compound	space group	case	measured	theory	remark	result
chromium molybdenum nitride CrMoN<sub>2</sub>	P6<sub>3</sub>/mmc	(0001)-plane biaxial strain: +1.2%	-	optB88-vdW	-	density of states within about 0.2 eV of the Fermi energy 0.689 states/eV per atom; strain energy E<sub>s</sub> 4.589 meV per atom; average in-plane stress (tensile positive) 7.303 GPa
intermetallic NiSn	Pm-3m	in the NiAl lattice	-	DFT (PBEsol)	-	density of states within about 0.2 eV of the Fermi energy 0.339 states/eV per atom; mean magnitude of the group velocity on the Fermi surface 6.129 10⁵ m/s; highest spin moment of any atom 0.000 μ_B
Pd<sub>3</sub>TeSe<sub>5</sub>	P3m1	in the Pt<sub>3</sub>TeSe<sub>5</sub> lattice	-	DFT-LDA	-	density of states within about 0.2 eV of the Fermi energy 0.425 states/eV per atom
hafnium arsenide HfAs	Fm-3m	-	-	r2SCAN meta-GGA	-	density of states within about 0.2 eV of the Fermi energy 0.441 states/eV per atom; mean magnitude of the group velocity on the Fermi surface 8.539 10⁵ m/s; isotropic shear modulus μ (Hill approximation) 68.99 GPa; Young's modulus (Voigt–Reuss–Hill average) 177.3 GPa; C11 333.8 GPa; C12 39.01 GPa
CuIn<sub>3</sub>S<sub>3</sub>Te<sub>2</sub>	P-62m	-	-	DFT-LDA	-	density of states within about 0.2 eV of the Fermi energy 0.285 states/eV per atom
Au	Fm-3m	at 5 GPa	-	DFT-LDA	-	density of states within about 0.2 eV of the Fermi energy 0.275 states/eV per atom; mean magnitude of the group velocity on the Fermi surface 13.58 10⁵ m/s
Ni2In-type InCu<sub>2</sub>	-	-	-	DFT (PBEsol)	-	density of states within about 0.2 eV of the Fermi energy 0.214 states/eV per atom
intermetallic KYAg<sub>8</sub>	C2/m	(001)-plane biaxial strain: -3%	-	DFT (PBE)	-	density of states within about 0.2 eV of the Fermi energy 0.359 states/eV per atom; average in-plane stress (tensile positive) -0.935 GPa
Hf3TiB4	Cmmm	at 9 GPa	-	optB86b-vdW	-	density of states within about 0.2 eV of the Fermi energy 0.501 states/eV per atom
ordered Sn<sub>0.5</sub>Si<sub>0.5</sub>AlO<sub>3</sub>	P-6m2	under 3 GPa	-	r2SCAN meta-GGA	-	density of states within about 0.2 eV of the Fermi energy 0.210 states/eV per atom
intermetallic AgAl	R-3m	starting model isostructural with CuPt	-	r2SCAN meta-GGA	-	density of states within about 0.2 eV of the Fermi energy 0.309 states/eV per atom; total energy with respect to the Cmmm structure -58.09 meV per atom
intermetallic AgCu<sub>5</sub>Sn<sub>2</sub>	Pm	(001)-plane biaxial strain: -0.5%	-	DFT-LDA	-	density of states within about 0.2 eV of the Fermi energy 0.258 states/eV per atom; strain energy E<sub>s</sub> 0.371 meV per atom; average in-plane stress (tensile positive) -0.701 GPa
MnP-type nickel germanide	-	-3% biaxial strain parallel to (010), zero out-of-plane strain	-	WC	-	density of states within about 0.2 eV of the Fermi energy 0.284 states/eV per atom
YTiGe	P4/nmm	+1.2% biaxial strain in the (001) plane	-	DFT (PBEsol)	-	density of states within about 0.2 eV of the Fermi energy 1.056 states/eV per atom; strain energy E<sub>s</sub> 2.948 meV per atom; average in-plane stress (tensile positive) 2.247 GPa
MoVSe<sub>3</sub>Te	P3m1	in the WMoSe<sub>3</sub>Te lattice	-	DFT (PBE)	doubtful	density of states within about 0.2 eV of the Fermi energy 0.218 states/eV per atom; spin polarisation near the Fermi level -33.79 %
AlBNSb	Pmm2	-	-	DFT (PBE)	-	density of states within about 0.2 eV of the Fermi energy 0.256 states/eV per atom; mean magnitude of the group velocity on the Fermi surface 7.066 10⁵ m/s
monoclinic BiNbP2I2	P2/m	at the lattice parameters of InNbP2I2	-	PBE+D3(BJ)	-	density of states within about 0.2 eV of the Fermi energy 0.467 states/eV per atom
Ga<sub>2</sub>NSb	R3m	in the Ga<sub>2</sub>NAs lattice	-	DFT (PBE)	-	density of states within about 0.2 eV of the Fermi energy 0.263 states/eV per atom; mean magnitude of the group velocity on the Fermi surface 5.388 10⁵ m/s
ThGeSe	I4/mmm	ε_[100] = +1.2%, uniaxial	-	WC	doubtful	density of states within about 0.2 eV of the Fermi energy 0.185 states/eV per atom
intermetallic PdIr	R-3m	(0001)-plane biaxial strain: +2.4%	-	r2SCAN meta-GGA	doubtful: the average over energy may be far from the value at the Fermi level itself, and can even change the other way	density of states within about 0.2 eV of the Fermi energy 1.159 states/eV per atom
W3Mo2N5	Cm	+1% biaxial strain in the (100) plane	-	WC	-	density of states within about 0.2 eV of the Fermi energy 0.511 states/eV per atom
cerium iron cobalt germanide CeFeCoGe<sub>2</sub>	I-4m2	-	-	DFT (PBEsol)	doubtful	density of states within about 0.2 eV of the Fermi energy 1.137 states/eV per atom
ordered CdS<sub>0.5</sub>Se<sub>0.5</sub>	P4/mmm	-	-	DFT (PBE)	doubtful	density of states within about 0.2 eV of the Fermi energy 0.091 states/eV per atom
tantalum tungsten nitride TaW<sub>2</sub>N<sub>3</sub>	R32	+3% biaxial strain parallel to (0001), zero out-of-plane strain	-	TPSS	-	density of states within about 0.2 eV of the Fermi energy 0.508 states/eV per atom
Hf5CN4	I4/m	-	-	DFT-LDA	-	density of states within about 0.2 eV of the Fermi energy 0.252 states/eV per atom
YMn2Si2	I4/mmm	-	ordered moment = 2.4 μB (for Mn, 80 K, neutron powder diffraction)	LAK	-	density of states within about 0.2 eV of the Fermi energy 0.501 states/eV per atom; spin polarisation near the Fermi level -36.78 %; highest spin moment of any atom 2.444 μ_B
ordered Ta<sub>0.2</sub>Nb<sub>0.8</sub>N	R-3m	under 12 GPa	-	DFT (PBE)	-	density of states within about 0.2 eV of the Fermi energy 0.430 states/eV per atom
Pd<sub>2</sub>GeIn	C222	under 10 GPa	-	SCAN	-	density of states within about 0.2 eV of the Fermi energy 0.442 states/eV per atom; mean magnitude of the group velocity on the Fermi surface 6.262 10⁵ m/s
hafnium titanium nitride HfTi<sub>2</sub>N<sub>3</sub>	I4/mmm	(100)-plane biaxial strain: -1.2%	-	TPSS	-	density of states within about 0.2 eV of the Fermi energy 0.355 states/eV per atom
zirconium niobium nitride ZrNbN<sub>2</sub>	P4/mmm	-	-	DFT (PBEsol)	-	density of states within about 0.2 eV of the Fermi energy 0.434 states/eV per atom
hafnium vanadium selenide HfVSe<sub>4</sub>	P4/mmm	-	-	DFT-LDA	doubtful	density of states within about 0.2 eV of the Fermi energy 0.502 states/eV per atom; spin polarisation near the Fermi level 63.43 %
LiTi3S6	P-3m1	+1% biaxial strain in the (0001) plane	-	PBE+D3(BJ)	-	density of states within about 0.2 eV of the Fermi energy 0.384 states/eV per atom; strain energy E<sub>s</sub> 1.875 meV per atom; average in-plane stress (tensile positive) 1.755 GPa